DFT results

Q: What does PET-OMAD-S (machine-learned potential) give for PtCuSn₂ (P3̄m1) (+1.6% biaxial strain in the (0001) plane, other dimensions held)?
A: The E(ε) − E(0) is 6.584 meV per atom and the average in-plane normal stress (+ tensile, − compressive) is 3.239 GPa.

Task: estimate the BLYP result for fluorite-type silica (Fm3̄m).
Answer: ΔE relative to C2221 1439 meV per atom

Task: estimate the WC result for Ga3N2As (P3m1) (-0.5% biaxial strain in the (0001) plane).
Answer: electronic density of states near the Fermi level (within about 0.2 eV) 0.121 states/eV per atom

Q: What does DFT-PBEsol give for YGdO3 (P3m1)?
A: The lattice parameter along the a axis is 3.672 Å, the c-axis length is 5.809 Å, the calculated density is 7.203 g/cm^3, the average nearest-neighbor distance ⟨dNN⟩ is 2.278 Å, the shortest Gd–neighbor distance in the first coordination shell is 2.218 Å and the longest Gd bond length in the first coordination shell is 2.560 Å.

Task: estimate the HSE06@PBE result for Li₂Sr₆SbAsO₁₂ (R3̄).
Answer: theoretical bandgap energy 4.90 eV

Q: What does r²SCAN+rVV10 give for anhydrite (calcium sulfate) (remark: doubtful: it includes the strain energy of another functional's geometry)?
A: The E_f is -2.50 eV atom⁻¹.
In experiments on it, the formation enthalpy is -1434.1 kJ/mol (298 K, insoluble form).

Task: estimate the DFT-PBE result for In5PSb4 (R3m) (+4.5% shear strain between [0001] and [1-100]).
Answer: average nearest-neighbor distance ⟨dNN⟩ 2.776 Å, shortest P–neighbor distance in the first coordination shell 2.592 Å and longest P bond length in the first coordination shell 2.763 Å

Task: estimate the DFT-PBEsol result for ordered In₀.₅Ga₀.₂₅Al₀.₂₅P (P4̄m2).
Answer: hole effective mass (harmonic mean over directions) 0.207 mₑ

Task: estimate the DFT-PBE result for layered rocksalt sodium indate.
Answer: lattice parameter along the a axis 3.287 Å, c-axis length 16.66 Å, calculated density 5.428 g/cm^3 and average nearest-neighbor distance ⟨dNN⟩ 2.297 Å
When it is measured, a = 3.235 Å (rhombohedral delafossite, hexagonal setting).

Q: What does DFT-PBE give for Co₃TlN (Pm3̄m) (no spin)?
A: The volume per atom is 11.5 Å3/atom.

Q: What does CHGNet 0.3.0 (machine-learned potential) give for cubic LAO (Pm3̄m)?
A: The lowest optical phonon frequency at Γ (imaginary shown as negative) is 90.01 1/cm.

Q: What does DFT-PBEsol give for Sn2C5Si (P3m1)?
A: The volume per atom is 12.2 Å3/atom.